BeZnSi2P4 (I-4) by r²SCAN (remark: doubtful) → conduction-band effective mass 0.32 mₑ
Sc3Ni2Hg (P4/mmm), same cell size and shape as Sc3Ni2Zn by SevenNet-l3i5 (machine-learned potential) (remark: without LO-TO splitting) → top zone-centre optical mode 276 1/cm
SnGe4Se4Te (R3m), -1.5% isotropic strain within the (0001) plane by SevenNet-l3i5 (machine-learned potential) → lowest zone-center optical phonon frequency (negative if imaginary) 28.01 1/cm
Ta3Ru (Pm-3n) by OFR2 → density of states N(E) averaged over approximately E_F ± 0.2 eV 0.629 states/eV per atom
NbGa (Cmcm), -0.5% isotropic strain within the (010) plane by SevenNet-0 (machine-learned potential) (remark: without LO-TO splitting) → top zone-centre optical mode 274 1/cm
γ-magnesium orthogermanate, at 6 GPa by WC → volume per atom 9.8 Å³ per atom; vs experiment: Mg2GeO4 (Fd-3m) at ambient pressure: volume = 10.01 Å³/atom (diffraction)
CsSnCl2Br (Cm) by HSE06 → volume per atom 39.4 Å³ per atom
AuGaSTe (I2_12_12_1), same cell size and shape as AgGaSTe by r²SCAN → lowest zone-center optical phonon frequency (negative if imaginary) -49.08 1/cm
Zn2SnSiO6 (R3) by evGW0@r2SCAN → calculated smallest valence-to-conduction band gap at the same k-point 5.086 eV
Cs3O4F (I4/mmm) by SevenNet-l3i5 (machine-learned potential) → isotropic shear modulus μ (Hill approximation) 8.00 GPa, Young's modulus (Voigt–Reuss–Hill average) 20.34 GPa, C11 24.80 GPa, C12 13.31 GPa, C13 5.62 GPa, C33 35.07 GPa
B19 TiPd by SevenNet-l3i5 (machine-learned potential) (remark: without LO-TO splitting) → top zone-centre optical mode 197 1/cm
Na2CaPbCl6 (R3) by r²SCAN → volume per atom 27.4 Å³ per atom
Sn4Ge7Si (P3m1), -3% biaxial strain in the (0001) plane, other dimensions held by MS2 (remark: doubtful) → density of states N(E) averaged over approximately E_F ± 0.4 eV 0.172 states/eV per atom
CaAg2S2 (P-3m1) by revTPSS → volume per atom 20.5 Å³ per atom
La6Cu2SiGeSe14 (P3), -2.4% [1-100] uniaxial strain by HSE06 → calculated electronic band gap 2.34 eV
PdCu6Zn (P4/mmm) by MACE-MPA-0 (machine-learned potential) → C44 76.20 GPa, Voigt-Reuss-Hill Poisson ratio ν_VRH 0.344, aggregate compressional wave velocity V_P 4.638 km s⁻¹, transverse acoustic velocity v_T in polycrystalline form 2.264 km s⁻¹, elastic Debye temperature θ_D 324.4 K